DFT results

rhombohedral TiMg2GeO6 (R3), biaxial ε∥ = +2.4%, (0001) plane | RPBE | average volume per atom 11.1 Å³/atom
face-centered cubic gold | revPBE | average volume per atom 18.7 Å³/atom; vs measured: volume 16.96 Å³/atom (diffraction)
monoclinic Al6Ni5Co (P2/m) | MACE-MPA-0 (machine-learned potential) | average volume per atom 11.9 Å³/atom
monoclinic Nb3TaTi2N6 (Cm), biaxial ε∥ = -1.2%, (100) plane | PET-OMat-S (machine-learned potential) | average volume per atom 10.4 Å³/atom
monoclinic titanium orthosilicate (C2), biaxial ε∥ = +0.5%, (001) plane | PET-OMat-S (machine-learned potential) | average volume per atom 21.0 Å³/atom
tetragonal Al5P4As (I-4) | r2SCAN meta-GGA | average volume per atom 20.9 Å³/atom
α-nickel sulphide, initialized in the P63mc phase | MACE-MPA-0 (machine-learned potential) | average volume per atom 13.5 Å³/atom; vs measured: volume 13.71 Å³/atom (300 K, diffraction)
monoclinic CoPdSi2 (P21/m) | DFT-LDA | average volume per atom 12.7 Å³/atom
monoclinic Pt2SSe3 (Cm), biaxial ε∥ = +1.6%, (100) plane | DFT-LDA | average volume per atom 18.9 Å³/atom
WC-type niobium(III) nitride | DFT-LDA | average volume per atom 10.5 Å³/atom; vs measured: volume 10.44 Å³/atom (diffraction)
tetragonal lead(II) titanate, uniaxial [001] strain of +1.6% | PW91 | average volume per atom 14.1 Å³/atom; vs measured: unstrained PbTiO3 (P4mm): volume 12.68 Å³/atom (298 K, diffraction)
Bi3InS3Se3 (R3m) | DFT-LDA | average volume per atom 25.0 Å³/atom